1. NbZn₂ (P6/mmm): MACE-MPA-0 (machine-learned potential) volume per atom 15 Å^3/atom; vs measured: NbZn2 (P63/mmc): volume 15.02 Å³/atom (diffraction)
2. SrCaCdS₃ (C2/c), using the SrCaMgS₃ cell parameters: TASK theoretical minimum direct band gap 3.912 eV